DFT results

We ran PBEsol on CaReF₆ in R3̄ (-2.4% uniaxial strain along [0001]) (remark: doubtful: the cell may not be fully relaxed) and found that its volume per atom is 17.5 Å³/atom.

We ran PBEsol on Sn₃P₄ in P4̄3m (+1.6% biaxial strain in the (111) plane) and found that its volume per atom is 24.8 Å³/atom.

We ran MACE-MPA-0 (machine-learned potential) on Sr₃Pb₂O₇ in I4/mmm and found that its volume per atom is 16.3 Å³/atom.

When GaAlPBi in Pmn2₁ is calculated with r2SCAN+rVV10, the volume per atom is 25.3 Å³/atom.

We ran PET-OMat-S (machine-learned potential) on Li3SbO4 in I4/mmm and found that its volume per atom is 9.6 Å³/atom. As measured, Li3SbO4 (P2/c) has a volume of 9.49 Å³/atom (293 K, diffraction).

When CoSi2 in C2/m is calculated with OFR2, the volume per atom is 12.4 Å³/atom. In the lab, CoSi2 (Fm-3m) shows a volume of 12.87 Å³/atom (diffraction).

We ran r²SCAN on La4NiPt3Sn2 in Cm (-1% biaxial strain in the (010) plane) and found that its volume per atom is 24.5 Å³/atom.

We ran PBEsol on moganite (silica) (+1.6% biaxial strain in the (010) plane) and found that its volume per atom is 13.5 Å³/atom. When unstrained SiO2 (C2/c) is measured, the volume is 12.67 Å³/atom (298 K, diffraction).

When C2H18ZnN2O12S2 in P-1 (at 1 GPa) is calculated with r2SCAN+D3(BJ), the volume per atom is 8.0 Å³/atom.

We ran PBEsol on Ba₅YC₆ in C2/m (+0.75% uniaxial strain along [010]) and found that its volume per atom is 22.4 Å³/atom.

We ran r2SCAN+rVV10+SOC on Ge4SSe2Te in R3m and found that its volume per atom is 23.3 Å³/atom.

We ran PBEsol+U on ZnAl₂S₂TeSe in P1 and found that its volume per atom is 23.4 Å³/atom.